Computed values

A freestanding sheet of TaSbBr was studied in DFT (PBE), where its min. optical phonon freq. at Γ (imag. as negative) equals 74.65 1/cm.

Within r2SCAN meta-GGA, lutetium orthoaluminate (LuAlO3) (space group Imma, no. 74) (+3% [100]/[010] shear strain) is found to have a harmonic average of the effective mass of holes over crystal directions of 1.041 m₀, an elastic strain energy of 2.663 meV per atom and a shear stress of 2.906 GPa.

Experiment gives BP (F-43m) a band gap of 2.0 eV (300 K). Within DFT-LDA, wurtzite BP (space group P63mc) is found to have a calculated bandgap energy of 0.79 eV.

CdI2-type hafnium(IV) sulfide ((0001) in-plane biaxial strain of +0.8%) was studied in GW (G₀W₀@LDA), where its calculated lowest direct bandgap equals 2.872 eV.

Within DFT (PBEsol), yttrium scandium tantalum oxide (YScTa2O8) (space group P2, no. 3) ((001) in-plane biaxial strain of +1%) is found to have an elastic strain energy of 1.677 meV per atom and a direction-averaged in-plane stress σip (positive for tension) of 2.506 GPa.

PbSi7C4Ge4 (space group P3m1, no. 156) was studied in DFT (PBEsol), where its unit-cell parameter a equals 3.265 Å, its c equals 26.79 Å, its density equals 4.985 g/cm3, its average nearest-neighbor distance equals 2.096 Å, its minimum distance from Pb to its nearest neighbors equals 3.017 Å and its largest Pb–ligand distance in the first coordination shell equals 3.265 Å.

Within DFT (PBEsol), yttrium indium aluminum nitride (YInAl2N4) (space group P2/m, no. 10) is found to have a harmonic average of the effective mass of holes over crystal directions of 0.573 m₀.

hafnium zirconium rhenium silicide (HfZrRe2Si2) (space group Amm2, no. 38) was studied in DFT (PBE), where its N(E) within ~0.4 eV of EF equals 0.261 states/eV per atom.